Calculated properties

Calculations on Sc3Ca4Li (space group Cmmm) with HSE06 yield a volume of 32.6 Å³/atom.
Calculations on InPt2Pd6 (space group Immm) with SevenNet-0 (machine-learned potential) yield a volume of 16.1 Å³/atom.
Calculations on Co2Y2Mg3 (space group P2/m) with PBEsol yield a volume of 21.0 Å³/atom.
Calculations on Rh3MnSc2 (space group P-3m1) with PBEsol yield a volume of 15.2 Å³/atom.
With PBEsol, we obtain for InV5C2 (space group Immm) a volume of 11.8 Å³/atom.
Calculations on ZrS2 (space group R-3m) with rVV10 yield a volume of 23.6 Å³/atom.
Calculations on AlGaTi4N2 (space group P-6m2) with r2SCAN yield a volume of 13.0 Å³/atom.
With HSE06, we obtain for CuAu3 (space group Cmmm) a volume of 16.2 Å³/atom. Experiment gives CuAu3 (Pm-3m) a volume of 15.58 Å³/atom (diffraction).
Calculations on Co4Ca4B3C (space group I4mm) with r2SCAN yield a volume of 16.7 Å³/atom.
With PET-OMat-S (machine-learned potential), we obtain for Ni2PtRh3Co2 (space group Cm) a volume of 12.8 Å³/atom.
Calculations on Al3Fe (space group P4_2/mnm) with PET-OMat-S (machine-learned potential) yield a volume of 15.7 Å³/atom.
Calculations on Hg2CdSe2Te (space group Cmc2_1) with Stillinger-Weber (force field) yield a volume of 29.9 Å³/atom.
Calculations on wurtzite ZnTe (space group P6_3mc) with Stillinger-Weber (force field) yield a volume of 28.4 Å³/atom. In the lab, it shows a volume of 27.59 Å³/atom (diffraction).
Calculations on post-perovskite CoNaF3 with HSE06 yield a volume of 11.6 Å³/atom. Experiment gives CoNaF3 (Pnma) a volume of 11.83 Å³/atom (293 K, diffraction).
With PET-MAD-S 1.6 (machine-learned potential), we obtain for Be2HgZnSeTe3 (space group Pmm2) a volume of 25.6 Å³/atom.
With PBEsol, we obtain for Pb2CoGdSi (space group Fmm2) a volume of 21.6 Å³/atom.
Calculations on Al6RuFe (space group Pmn2_1) with HSE06 yield a volume of 16.1 Å³/atom.
Calculations on AgLi2FrS2 (space group C2/m) with rSCAN yield a volume of 33.1 Å³/atom.
Calculations on AuCsF6 (space group R-3m) with HSE06 yield a volume of 19.8 Å³/atom.
With PET-OMat-S (machine-learned potential), we obtain for CaZnAsH (space group R-3m) a volume of 18.2 Å³/atom.
Calculations on NiBe3Mg3O8 (space group C2/m) with HSE06 yield a volume of 8.1 Å³/atom.
Calculations on CuHg2GaSe4 (space group Fmm2) with PBEsol yield a volume of 25.0 Å³/atom.
Calculations on MoNb2ZrS8 (space group Pmm2) with HSE06+D3(BJ) yield a volume of 18.6 Å³/atom.
With PBEsol, we obtain for Nb2TeS2 (space group Cm) a volume of 20.3 Å³/atom.
Calculations on OsBeSi (space group I4mm) with SG4 yield a volume of 11.2 Å³/atom.
With r2SCAN, we obtain for Ta2TiSe4 (space group C2/m) a volume of 19.9 Å³/atom.
Calculations on Ca2MgIn6 (space group P-3m1) with PBEsol yield a volume of 25.8 Å³/atom.
With r2SCAN, we obtain for BaSiF6 (space group R-3m) a volume of 13.1 Å³/atom. As measured, BaSiF6 (R-3m) has a volume of 13.08 Å³/atom (diffraction).
Calculations on In4GaP3Sb2 (space group Imm2) with PET-MAD-S 1.6 (machine-learned potential) yield a volume of 28.0 Å³/atom.
Calculations on NbV2C (space group Cmcm) with r2SCAN+D3(BJ)-ATM yield a volume of 11.8 Å³/atom.
With PBEsol, we obtain for DyLiSe2 (space group R-3m) a volume of 22.2 Å³/atom.
Calculations on LuLiTe2 (space group R-3m) with PBEsol yield a volume of 26.5 Å³/atom.